DFT results

According to PBEsol, Mg$_{3}$CdSe$_{2}$Te$_{2}$ [#160] (at p = 2 GPa) has a cell volume per atom of 28.7 Å3/atom.
According to PBEsol, NiAs-type vanadium monosulfide (at p = 5 GPa) has a density of states N(E) averaged over approximately E$_{F}$ ± 0.2 eV of 0.679 states/eV per atom and a Fermi velocity averaged over the Fermi surface of 3.940 10⁵ m/s.
At the r2SCAN level, CrAlF6 [Fm-3m] shows a highest spin moment of any atom of 2.540 μ_B.
At the MACE-MPA-0 (machine-learned potential) level, AuAlO2 [I-42d] shows a ΔE$_{f}$ of -1.68 eV/atom.
At the r2SCAN level, Hf5TaGeC3 [P3m1] shows a cell volume per atom of 16.1 Å3/atom.
According to r2SCAN, NbLaPb$_{2}$O$_{6}$ [#12] has a cell volume per atom of 15.6 Å3/atom.
At the LDA level, AlPt [#194] shows a cell volume per atom of 16.2 Å3/atom.
At the PBEsol level, Ti5Co [Cmmm] shows a ΔE$_{f}$ of -0.12 eV/atom.
According to PBEsol, SnCo$_{2}$Cr [#225] has a density of 9.318 g/cm3, an average nearest-neighbour interatomic distance of 2.556 angstrom, a cell length a of 5.903 angstrom and a ⟨d$_{NN}$⟩ (Co site, 8-fold coordination) of 2.556 angstrom.
According to PET-OMAD-S (machine-learned potential), Pt$_{3}$V$_{2}$ [#71] has a cell volume per atom of 14.0 Å3/atom.
At the MS-PBEl level, Mn$_{3}$As [#223] (remark: doubtful) shows a ΔE$_{f}$ of 0.03 eV/atom.
According to HLE16, β-mercuric sulfide has a calculated electronic band gap of 0.67 eV. Measurements on HgS (F-43m) find an optical gap of 0.54 eV (film, absorption edge from transmission and reflection).
At the HSE06 level, Zn2Ge2PAs3 [C2] shows a calculated electronic band gap of 1.33 eV.
At the MACE-MPA-0 (machine-learned potential) level, MgLa3Ru [Pm-3m] shows a cell volume per atom of 34.0 Å3/atom.
According to rev-vdW-DF2, 1T-niobium disulphide has a cell volume per atom of 18.9 Å3/atom.
At the PBEsol level, AgCo$_{4}$WNb$_{2}$ [#47] (+3% strain along the [100] axis, no transverse cell relaxation) shows a density of states N(E) averaged over approximately E$_{F}$ ± 0.2 eV of 0.936 states/eV per atom, a ΔE vs. the undeformed cell of 10.77 meV/atom and a uniaxial stress (tension positive) of 8.995 GPa.
According to PBEsol, CuRhMg$_{2}$O$_{6}$ [#146] (under uniaxial strain of +3% in the [11-20] direction) has a ΔE vs. the undeformed cell of 4.806 meV/atom and a uniaxial stress (tension positive) of 5.335 GPa.
At the rVV10 level, C$_{10}$H$_{10}$Ru [#62] ([100]–[001] shear strain: +4.5%) (remark: doubtful: the cell isn't fully relaxed) shows a calculated electronic band gap of 3.12 eV.
At the r2SCAN level, KCdCrBr6 [P312] (-1% biaxial strain in the (0001) plane) shows a cell volume per atom of 32.6 Å3/atom.
At the Tersoff (force field) level, ordered Ge$_{0.875}$Si$_{0.125}$ [#115] (remark: without LO-TO splitting) shows a highest phonon wavenumber at q = 0 (without LO–TO splitting) of 433 cm⁻¹.
At the HSE06+D3(BJ) level, PdNa$_{2}$I$_{6}$ [#148] shows an effective mass of electrons of 1.22 m_e.
According to HSE06, Au$_{4}$NbMg$_{3}$ [#123] ((001)-plane biaxial strain: -1%) (remark: doubtful: the k-mesh, or the interpolation on it, may be too coarse) has a density of states N(E) averaged over approximately E$_{F}$ ± 0.2 eV of 0.359 states/eV per atom.
According to PET-MAD-S 1.6+D3(BJ) (machine-learned potential), potassium hexafluorogallate [#87] has a cell volume per atom of 15.8 Å3/atom. Experiment gives K3GaF6 (Fm-3m) a volume of 16.26 Å³/atom (diffraction).
According to PBEsol+DMFT, Fe2BC3 [Fmm2] has a largest persistent d-electron local moment in the paramagnet of 1.378 μ_B, an instantaneous d-shell moment (maximum over sites) of 2.147 μ_B and a mass enhancement factor of 2.614.